With PBEsol, we obtain for V5Ir in Cmmm (at 6 GPa) a cell volume per atom of 13 Å³ per atom.
Calculations on Hf5Zn3 in P4/mmm with HSE06 yield a mean density of states in a window of roughly ±0.2 eV centred on EF of 0.422 states/eV per atom.
With HSE06, we obtain for Ru6Cd5P in Immm (remark: doubtful: it includes the strain energy of another functional's geometry) a formation energy per atom of 0.2 eV atom⁻¹.
With r2SCAN0, we obtain for CH3Cl in Cmc21 (at 6 GPa) a computed smallest direct gap of 8.624 eV.
Calculations on Li2CdGeS3Te in Cm with r2SCAN yield a computed energy band gap of 1.8 eV.
Calculations on Mn2B in I4/mcm (at 4 GPa) with optB88-vdW yield a mean density of states in a window of roughly ±0.2 eV centred on EF of 0.808 states/eV per atom.
Calculations on GaAlBi2 in Cm with LDA yield a computed energy band gap of 0.0 eV.
Calculations on MnCuCoAl in F-43m with LDA yield a cell volume per atom of 11 Å³ per atom.
Calculations on delafossite LaCuO2 in R-3m (-3% biaxial strain in the (11-20) plane) with vdW-DF yield a conduction-band effective mass of 0.81 m_e.
Calculations on Sc2SiSe in R-3m with HSE06 yield a mean density of states in a window of roughly ±0.2 eV centred on EF of 0.133 states/eV per atom.
Calculations on Ba2Ca2Zn2AsPBi2 in Cm (at 6 GPa) with HSE06 yield a unit-cell parameter a of 17.64 Å, a b lattice parameter of 4.353 Å, a unit-cell edge length c of 6.879 Å, a mass per unit volume of 6.346 g/cm3, an average nearest-neighbor distance of 2.796 Å and a minimum distance from Bi to its nearest neighbors of 2.703 Å.
Calculations on FePd3Ni4 in Immm with r2SCAN yield a cell volume per atom of 13 Å³ per atom.
With SevenNet-0 (machine-learned potential), we obtain for Ni5B2 in Cmmm an incompressibility of 196 GPa.
Calculations on Hf2Mo2C3 in R-3m with HISS yield a mean density of states in a window of roughly ±0.2 eV centred on EF of 0.458 states/eV per atom.
Calculations on Rb2CaSe2O8 in R-3m (-0.75% biaxial strain in the (0001) plane) with HSE06 yield a computed smallest direct gap of 6.028 eV, an elastic strain energy of 0.657 meV per atom and a mean in-plane stress σ∥ (positive = tensile) of -0.678 GPa.
Calculations on Ba2Al2O5 in P4/mmm (at 5 GPa) with vdW-DF2 yield a cell volume per atom of 14 Å³ per atom.
Calculations on L12 Fe3Pt with MVS yield a computed energy band gap of 0.0 eV.
With HSE06, we obtain for Cd3SSe2 in P3m1 (remark: doubtful: it includes the strain energy of another functional's geometry) a formation energy per atom of -0.7 eV atom⁻¹.
With HSE06, we obtain for MoPt3 in Pmmm a cell volume per atom of 15 Å³ per atom.
With PBEsol, we obtain for LaMnIn5 in P4/mmm (-1% biaxial strain in the (100) plane) a computed energy band gap of 0.0 eV.
Calculations on GaAlPAs in P3m1 (+3% biaxial strain in the (0001) plane) with BEEF-vdW yield a direction-averaged hole mass mh (harmonic mean) of 0.163 m_e, an elastic strain energy of 19.72 meV per atom and a mean in-plane stress σ∥ (positive = tensile) of 4.557 GPa.
Calculations on ZrSnTe4 in Cmc21 (+0.75% uniaxial strain along [010]) with r2SCAN+D3(BJ) yield a cell volume per atom of 32 Å³ per atom.
With optPBE-vdW, we obtain for Cs2LiInCl6 in Fm-3m a cell volume per atom of 28 Å³ per atom. Experimentally, Cs2LiInCl6 (R-3m) has a volume of 28.02 Å³/atom (diffraction).
With HSE06, we obtain for GaIn5As3Sb3 in Pmm2 (+3.6% uniaxial strain along [100]) a computed energy band gap of 0.2 eV.
With PET-MAD-S 1.6 (machine-learned potential), we obtain for NbWGe2Si2 in C2/m (+0.8% biaxial strain in the (001) plane) an elastic strain energy of 2.240 meV per atom and a mean in-plane stress σ∥ (positive = tensile) of 2.994 GPa.
Calculations on VRuPd2 in P4/mmm (on the lattice of VRuCo2) with r2SCAN+SOC yield a mean density of states in a window of roughly ±0.2 eV centred on EF of 0.648 states/eV per atom.
Calculations on RbCl2 in I4/mmm (+1.5% biaxial strain in the (110) plane) with PBEsol yield a cell volume per atom of 35 Å³ per atom.
With HSE06+D3(BJ), we obtain for ZrSn3Te8 in Cm a computed energy band gap of 0.0 eV.
With LDA, we obtain for SnHfS3Te in P3m1 (on the lattice of SnPtS3Te) a mean density of states in a window of roughly ±0.2 eV centred on EF of 0.295 states/eV per atom.
With vdW-DF3-opt2, we obtain for C2ZnN2Te2 in C2/m (at 0.5 GPa) a computed smallest direct gap of 1.290 eV.
With SevenNet-l3i5 (machine-learned potential), we obtain for LiO in Fm-3m a ΔE relative to P63/mmc of 397.2 meV per atom.
With PET-MAD-S 1.6 (machine-learned potential), we obtain for Cu2ZnPbS2Se2 in Fmm2 a formation energy per atom of -0.4 eV atom⁻¹.